| formula | space group | theory | result | measured |
|---|---|---|---|---|
| tetragonal In$_{6}$LaCa | P4/mmm | r²SCAN | σ$_{abs}$/V for a small spherical nanoparticle in water at λ = 400–700 nm 15 μm²/μm³; σ$_{abs}$/V for a small spherical nanoparticle in water at λ = 700–1350 nm 2.6 μm²/μm³ | - |
| orthorhombic CrCuK$_{2}$S$_{4}$ | Fddd | r2SCAN+rVV10 | electric field gradient V$_{zz}$ at K 0.64 ×10²¹ V/m²; K quadrupolar asymmetry parameter η$_{Q}$ 0.24; absolute value of eQV_zz/h at the potassium nucleus 0.936 MHz; highest nuclear quadrupole resonance frequency of potassium 0.472 MHz; electric field gradient V$_{zz}$ at Cu -2.88 ×10²¹ V/m²; Cu quadrupolar asymmetry parameter η$_{Q}$ 0.31 | - |
| tetragonal Ga$_{2}$Y$_{5}$As | I4/mcm | r²SCAN | plasma frequency 2.08 eV; rms band velocity at the Fermi level 2.55 ×10⁵ m/s; ρλ 31.1 ×10⁻¹⁶ Ω m²; ħω_p,min 1.96 eV; largest principal value of ω$_{p}$ 2.29 eV; resistivity–mean free path product along the best axis 25.5 ×10⁻¹⁶ Ω m² | - |
| monoclinic BaLi$_{2}$GeSeS$_{3}$ | Cm | r2SCAN shifted to the HSE06 gap | static refractive index n(0) 2.18; electronic part of the relative permittivity (ε$_{el}$) 4.73; refractive index at a wavelength of 589 nm 2.26; double refraction at long wavelengths 0.036; birefringence Δn at 589 nm 0.044; Abbe no. 18 | - |
| tetragonal Ta$_{2}$NiO$_{6}$ | P4$_{2}$/mnm | r2SCAN+U | maximum sphere-projected spin moment 1.71 μB; stabilization energy of the best altermagnetic state over the best competing magnetic state -4.0 meV per magnetic atom | ordered moment = 1.6 μB (for Ni, 1.5 K, neutron powder diffraction) |
| monoclinic TaSe$_{3}$ | P2$_{1}$/m | r2SCAN+rVV10 | plasma frequency 1.94 eV; rms band velocity at the Fermi level 4.54 ×10⁵ m/s; ρλ 60.3 ×10⁻¹⁶ Ω m²; ħω_p,min 0.62 eV; largest principal value of ω$_{p}$ 3.15 eV; resistivity–mean free path product along the best axis 23.1 ×10⁻¹⁶ Ω m² | - |
| Li4NiMoO6 | C2 | r2SCAN+U shifted to the HSE06 gap | energy at which direct absorption first reaches 1 per micrometre 3.15 eV; calculated energy difference ΔE (absorption onset minus band gap) 0.17 eV; energy at which direct absorption first reaches 10 per micrometre 3.36 eV; direct optical absorption coefficient α at λ = 589 nm 0.00 per μm; η$_{max}$ of an ideal 0.5 μm thick solar cell (direct transitions only) 3.1 % | - |
| cubic TlLu$_{3}$N | Pm$\bar{3}$m | r²SCAN | ΔE$_{f}$ -1.06 eV/atom | - |